First-principles data

Crystal	Space group	System	Theory	Remark	Result	experimental value
In2Hf2O7	C2/m	-	DFT (PBE)	-	hole mass (harmonic mean over directions) 2.097 m_e	-
SrPbRu2O6	Pmma, #51	Pmma ordering, 67% unlike pairs	MACE-MPA-0 (machine-learned potential)	-	highest zone-centre vibration of the computed cell 551.7 cm⁻¹; energy relative to the Imm2 order -6.051 meV/atom	-
barium antimonate	P-31m, #162	-	DFT-LDA	doubtful: it includes the strain energy of another functional's geometry	formation energy -2.22 eV/atom	-
YAgOSe	R3m, #160	at 8 GPa	DFT (PBEsol)	-	change in volume -8.422 %	-
PbMgS2	R3m, #160	at 6 GPa	rev-vdW-DF2	-	mean electron effective mass 0.50 m_e	-
B2 cobalt aluminide	-	-	DFT (PBE)	-	volume 11.7 Å³/atom	-
β′-AgZn	Pm-3m, #221	-	DFT-LDA	-	formation energy -0.07 eV/atom	formation enthalpy = -13 kJ/mol
Sr2TlAsI2	P-6m2, #187	+2.25% equibiaxial strain in (0001)	PET-MAD-S 1.6 (machine-learned potential)	-	energy relative to the unstrained cell 4.831 meV/atom; mean in-plane stress, positive in tension 0.805 GPa	-
GaAlBN3	P3m1, #156	-	rev-vdW-DF2	-	lattice constant a 2.927 Å; lattice constant c 14.79 Å; density 4.524 g/cm³; mean distance to the nearest neighbour 1.773 Å	-
CsCl-type SiRu	Pm-3m	+0.8% biaxial strain in the (001) plane	DFT (PBEsol)	-	volume 12.5 Å³/atom	-
PtZn	P4/mmm, #123	using the NiZn cell parameters	DFT (PBE)	-	elastic constant C13 385.3 GPa; elastic constant C33 475.4 GPa; elastic constant C44 186.3 GPa; Drude plasma energy (mean over directions) 8.218 eV; Drude plasma energy (in the basal plane) 7.297 eV; Drude plasma energy (along c) 9.803 eV	-
MgSnCSe	R3m	-	DFT-LDA	-	shear modulus (Hill average) 13.29 GPa; Young's modulus (Hill average) 36.76 GPa; elastic constant C11 92.40 GPa; elastic constant C12 46.73 GPa; elastic constant C13 24.54 GPa; elastic constant C33 95.05 GPa	-